When triclinic MnCuO2 [P-1, no. 2] (-1.5% [001] uniaxial strain) is calculated with PBE, the maximum local spin moment is 3.552 Bohr magnetons, the energy difference ΔE with respect to the unstrained lattice is 1.265 meV per atom and the σ_uniaxial (tensile > 0) is -2.095 GPa. Experimentally, unstrained MnCuO2 (triclinic, magnetically ordered, P-1) has an ordered moment of 3.05 μB (powder, for Mn, earlier neutron diffraction).
We ran PBE+U on orthorhombic LiPVO4 [Cmcm, no. 63] and found that its maximum local spin moment is 2.710 Bohr magnetons.
When orthorhombic TiFeBiPbO6 [Imm2, no. 44] is calculated with LDA, the maximum local spin moment is 4.014 Bohr magnetons.
We ran PBE on Mo6Mn4Ru5 [P42/mnm] and found that its maximum local spin moment is 2.800 Bohr magnetons.
When hexagonal CeH3O3 [P63/m, no. 176] is calculated with LAK, the maximum local spin moment is 1.000 Bohr magnetons.
We ran PBE on rutile-type FeF2 (applied [110]–[001] shear of +2.25%) and found that its maximum local spin moment is 3.313 Bohr magnetons, its energy difference ΔE with respect to the unstrained lattice is 0.635 meV per atom and its shear stress is 0.724 GPa. In the lab, unstrained FeF2 (rutile, P42/mnm) shows an ordered moment of 3.93 μB (single crystal, for Fe, high-energy nonresonant magnetic x-ray diffraction).
When hexagonal Ni9Co3Eu2As7 [P-6, no. 174] is calculated with PBE+U, the maximum local spin moment is 6.670 Bohr magnetons.
We ran PBE+U on SrNiInF7 [C2/c] and found that its maximum local spin moment is 1.840 Bohr magnetons.
When Cd6RuPtC2 [P4/mmm] is calculated with PBEsol (remark: doubtful), the maximum local spin moment is 0.842 Bohr magnetons.
We ran PBE+U on MnNiF4 [Cmmm] (-2.4% uniaxial strain along [100], other dimensions held) and found that its maximum local spin moment is 4.682 Bohr magnetons.
When tetragonal MnZnO3 [I4/mcm, no. 140] is calculated with PBEsol, the maximum local spin moment is 2.409 Bohr magnetons.
We ran PBEsol on PrAu2Al2 [P4/nmm] and found that its maximum local spin moment is 2.014 Bohr magnetons.
We ran PBE+U on Rb4Ni3ZnF12 [Im-3m] and found that its maximum local spin moment is 1.840 Bohr magnetons.
We ran LDA on MgMn3Te4 [P-4m2] and found that its maximum local spin moment is 4.462 Bohr magnetons.
When K2NiF4-type MnSr2O4 (external pressure of 6 GPa) is calculated with r2SCAN+rVV10, the maximum local spin moment is 2.720 Bohr magnetons. Experimentally, MnSr2O4 (K2NiF4 type, I4/mmm) at ambient pressure has an ordered moment of 2.42 μB (for Mn, along c, neutron diffraction).
We ran LDA on tetragonal Mn2AsCl [P4mm, no. 99] (+2.4% biaxial strain parallel to (001), zero out-of-plane strain) and found that its maximum local spin moment is 3.385 Bohr magnetons.